With r2SCAN+rVV10, we obtain for Sn$_2$K$_2$H$_5$Br (space group P4/mmm) (external pressure of 1 GPa) (remark: doubtful) a density of electronic states g(E) within roughly 0.2 eV on either side of the Fermi level of 0.066 states/eV per atom.
Calculations on TeSe (space group P6$_3$mc) with revPBE+D3(BJ) (remark: doubtful: it relaxed to a cell whose proportions differ from the given one's by over 8%) yield a heat of formation of 0.51 eV atom⁻¹.
With MEAM (force field), we obtain for 2H-SiC ((10$\bar{1}$0) biaxial strain, ε$_∥$ = +2.4%, ε$_⊥$ = 0) (remark: without LO-TO splitting) a top zone-centre optical mode of 1179 cm-1. Experiment gives unstrained SiC (3C (zinc blende), F-43m) a highest zone-centre phonon of 797.5 cm⁻¹ (292 K, FTIR reflectance).
Calculations on MnCl$_2$ (space group C2/m) ((001) biaxial strain, ε = -1.2%) with LDA yield a maximum local spin moment of 4.457 μB.
Calculations on LuTe (space group P$\bar{6}$m2) with r2SCAN+SOC yield a density of electronic states g(E) within roughly 0.2 eV on either side of the Fermi level of 0.955 states/eV per atom and an average v$_F$ of 3.876 10⁵ m/s.
Calculations on ordered Ge$_{0.5}$Si$_2$Sn$_{0.5}$C$_2$ (space group Imm2) ((001) biaxial strain, ε = +1%) with MACE-MPA-0 (machine-learned potential) yield an atomic volume of 13.2 Å³ per atom.
Calculations on Ni$_5$Sc$_2$B$_4$ (space group Pbam) with PBE yield a heat of formation of -0.36 eV atom⁻¹.
Calculations on Zr$_3$CN$_2$ (space group P$\bar{3}$m1) ((0001) biaxial strain, ε = +2%) with PBE yield a density of electronic states g(E) within roughly 0.2 eV on either side of the Fermi level of 0.304 states/eV per atom.
Calculations on NiCu$_2$O$_3$ (space group P4$_2$/mmc) (+2.4% [110] uniaxial strain) with MS2 yield a density of electronic states g(E) within roughly 0.4 eV on either side of the Fermi level of 0.618 states/eV per atom.
Calculations on Ga$_7$Sb$_2$As$_5$ (space group R3m) with LDA yield a calculated bandgap energy of 0.00 eV.
Calculations on InBP2 (space group R3m) (at 3 GPa) with PBEsol yield a DOS at the Fermi level of 0.153 states/eV per atom and an average v$_F$ of 4.620 10⁵ m/s.
Calculations on In$_2$Ag$_8$AuSb (space group Amm2) with MACE-MPA-0 (machine-learned potential) (remark: without LO-TO splitting) yield a top zone-centre optical mode of 132 cm-1.
Calculations on MgSiNSb (space group P3m1) (-1% [0001] uniaxial strain) with PBEsol yield an avg. transverse strain ε$_T$ of 0.135 %.
Calculations on NiPtFeMn (space group P4mm) ((110) biaxial strain, ε = -2.4%) with revTPSS yield a density of electronic states g(E) within roughly 0.2 eV on either side of the Fermi level of 0.676 states/eV per atom, an average v$_F$ of 3.830 10⁵ m/s, a spin polarisation near the Fermi level of -43.37 % and a maximum local spin moment of 3.504 μB.
With PBEsol, we obtain for Pb5SiC2 (space group P3m1) (+1.5% biaxial strain in the (0001) plane, other dimensions held) an average nearest-neighbor distance of 2.510 Å, a shortest bond length from C to its first coordination sphere of 1.438 Å and a maximum distance from C to its first-shell neighbors of 1.438 Å.
Calculations on a 2D sheet of NbS$_2$ with r2SCAN yield a work function Φ of 6.23 eV.